Computed values

SnHgSe2 [R3m] | r2SCAN+D3(BJ) | cell volume per atom 30.1 Å3/atom
K2SiP2 [Ibam] | revTPSS | cell volume per atom 27.5 Å3/atom
Y2In4O9 [Cm] | r2SCAN meta-GGA | cell volume per atom 12.8 Å3/atom
MoCu2Ru2Ni3 [Pmm2] | AM05 | cell volume per atom 12.1 Å3/atom
RbLi2BiCl6 [R-3] | SevenNet-l3i5 (machine-learned potential) | cell volume per atom 31.1 Å3/atom
V2PdAg [C2/m] | HSE06 hybrid DFT | cell volume per atom 14.4 Å3/atom
MgLaZnIn2 [I-4m2] | r2SCAN meta-GGA | cell volume per atom 24.7 Å3/atom
Mg2Al3GaS4Se4 [P1] | HSE06 hybrid DFT | cell volume per atom 24.0 Å3/atom
KTlAu2Te2 [P-3m1] | PET-MAD-S 1.6 (machine-learned potential) | cell volume per atom 30.9 Å3/atom
YbAsO4 [I41/amd] | r2SCAN meta-GGA | cell volume per atom 12.5 Å3/atom; vs experiment: volume 12.64 Å³/atom (293 K, diffraction)
Li2TlI2Cl [I-42m] | MACE-MPA-0 (machine-learned potential) | cell volume per atom 32.2 Å3/atom
NbAu5 [P2/m] | r2SCAN meta-GGA | cell volume per atom 17.6 Å3/atom
cadmium telluride | r2SCAN meta-GGA | cell volume per atom 35.3 Å3/atom; vs experiment: volume 34.01 Å³/atom (diffraction)
MoGeO4 [I41md] | DFT (PBEsol) | cell volume per atom 10.4 Å3/atom
Sc2PdZn6 [C2/m] | DFT (PBEsol) | cell volume per atom 15.8 Å3/atom
Cd2Zn2Hg2S3Se3 [Cm] | DFT (PBEsol) | cell volume per atom 24.7 Å3/atom